Simulation summary

Formula  Space group  Case  Theory  Remark  Result  lab value
W2ReSSe5  Cm  -1.5% isotropic strain within the (001) plane  LDA  -  electronic density of states near the Fermi level (within about 0.2 eV) 0.379 states/eV per atom  -
UFeS3  Cmcm  +2.4% uniaxial strain along [001], other dimensions held  LDA  -  electronic density of states near the Fermi level (within about 0.2 eV) 1.457 states/eV per atom; spin polarization near the Fermi level 85.65 %; maximum local spin moment 1.613 μB; strain-induced change in total energy 6.852 meV per atom; uniaxial normal stress (compression negative) 5.499 GPa  -
TaVMn  Imma  -  PBEsol  -  electronic density of states near the Fermi level (within about 0.2 eV) 1.068 states/eV per atom  -
Sc5IrIn4  P4/mmm  +1% biaxial strain in the (001) plane, other dimensions held  PBEsol  -  electronic density of states near the Fermi level (within about 0.2 eV) 0.813 states/eV per atom; strain-induced change in total energy 1.924 meV per atom; half-trace of the in-plane stress tensor (compression negative) 1.634 GPa  -
Ti2InTe4 (titanium indium telluride)  P2/m  -  r2SCAN  doubtful  electronic density of states near the Fermi level (within about 0.2 eV) 0.676 states/eV per atom  -
SmNiSi (samarium nickel silicide)  I41md  -  HISS  -  electronic density of states near the Fermi level (within about 0.2 eV) 0.476 states/eV per atom; spin polarization near the Fermi level 9.97 %; maximum local spin moment 5.059 μB  -
ordered Ba0.5Sr0.5RhO3  P3m1  +2.4% isotropic strain within the (0001) plane  vdW-DF-C09  -  electronic density of states near the Fermi level (within about 0.2 eV) 0.590 states/eV per atom  -
AuSi2 (gold silicide)  I4/mmm  -  TM  -  electronic density of states near the Fermi level (within about 0.2 eV) 0.479 states/eV per atom; Fermi velocity averaged over the Fermi surface 9.305 10⁵ m/s  -
Mg4TaAg5  P4/mmm  -  HSE06  -  electronic density of states near the Fermi level (within about 0.2 eV) 0.298 states/eV per atom  -
W2TaSe4Te2  P3m1  -  r2SCAN+rVV10  -  electronic density of states near the Fermi level (within about 0.2 eV) 0.526 states/eV per atom  -
Pt2Pd3Si4 (platinum palladium silicide)  P3m1  keeping the Pt2Ni3Si4 lattice  r2SCAN  -  electronic density of states near the Fermi level (within about 0.2 eV) 0.361 states/eV per atom  -
CuO (copper oxide)  R3m  biaxially strained by +2.4% in the (0001) plane, cell otherwise fixed  r2SCAN  -  electronic density of states near the Fermi level (within about 0.2 eV) 1.259 states/eV per atom; strain-induced change in total energy 11.06 meV per atom; half-trace of the in-plane stress tensor (compression negative) 6.690 GPa  -
intermetallic Mn4NiAl5  P4/mmm  +2% isotropic strain within the (100) plane  PBEsol  -  electronic density of states near the Fermi level (within about 0.2 eV) 0.509 states/eV per atom; spin polarization near the Fermi level -33.15 %; maximum local spin moment 2.305 μB; strain-induced change in total energy 7.916 meV per atom; half-trace of the in-plane stress tensor (compression negative) 5.102 GPa  -
BaCa2Zn2CdIn  R3m  -  LDA  -  electronic density of states near the Fermi level (within about 0.2 eV) 0.711 states/eV per atom  -
ordered CaAl0.5Ga0.5N  P4mm  -  r2SCAN  doubtful: the k-mesh, or the interpolation on it, may be too coarse  electronic density of states near the Fermi level (within about 0.2 eV) 0.137 states/eV per atom  -
CrB  Cmcm  +3% shear strain between [001] and [100]  PBEsol  -  electronic density of states near the Fermi level (within about 0.2 eV) 0.664 states/eV per atom; Fermi velocity averaged over the Fermi surface 3.411 10⁵ m/s; strain-induced change in total energy 6.817 meV per atom; stress in shear 8.943 GPa  -
intermetallic CaCu4In2Sn  R-3m  -  BLYP  -  electronic density of states near the Fermi level (within about 0.2 eV) 0.397 states/eV per atom  -
VHf2SeS5  Cm  at a pressure of 2 GPa  rVV10  -  electronic density of states near the Fermi level (within about 0.2 eV) 0.474 states/eV per atom; spin polarization near the Fermi level 93.12 %; maximum local spin moment 1.108 μB  -
infinite-layer LaNiO2  -  under uniaxial strain of +2.4% in the [001] direction  r2SCAN  -  electronic density of states near the Fermi level (within about 0.2 eV) 0.127 states/eV per atom; spin polarization near the Fermi level 63.39 %; maximum local spin moment 0.923 μB; strain-induced change in total energy 5.139 meV per atom; uniaxial normal stress (compression negative) 5.037 GPa  -
ZrNb3Si2  Fmm2  +1% biaxial strain in the (010) plane  r2SCAN  -  electronic density of states near the Fermi level (within about 0.2 eV) 0.636 states/eV per atom; strain-induced change in total energy 3.297 meV per atom; half-trace of the in-plane stress tensor (compression negative) 3.394 GPa  -
TaNbCo3Ni3  Amm2  -  r2SCAN  -  electronic density of states near the Fermi level (within about 0.2 eV) 0.543 states/eV per atom; spin polarization near the Fermi level -20.42 %; VRH shear modulus G 97.11 GPa; isotropic Young's modulus in the Voigt–Reuss–Hill (VRH) scheme 252.0 GPa; maximum local spin moment 1.080 μB; Poisson's ratio from the Hill-averaged bulk and shear moduli 0.297  -
γ′-Ni3Al  Pm-3m  +2% isotropic strain within the (001) plane  PBEsol  -  electronic density of states near the Fermi level (within about 0.2 eV) 0.932 states/eV per atom; Fermi velocity averaged over the Fermi surface 2.324 10⁵ m/s; spin polarization near the Fermi level -36.66 %; maximum local spin moment 0.254 μB; strain-induced change in total energy 5.646 meV per atom; half-trace of the in-plane stress tensor (compression negative) 3.840 GPa  unstrained Ni3Al (cubic Cu3Au type (L1_2), Pm-3m): ordered moment = 0.075 μB (for Ni, magnetisation)
Ca2TaO3 (calcium tantalum oxide)  Immm  at a pressure of 12 GPa  AM05  -  electronic density of states near the Fermi level (within about 0.2 eV) 0.345 states/eV per atom  -
Sn3Zn2Te5  R-3m  on the lattice of Pb3Zn2Te5  PBEsol  -  electronic density of states near the Fermi level (within about 0.2 eV) 0.188 states/eV per atom  -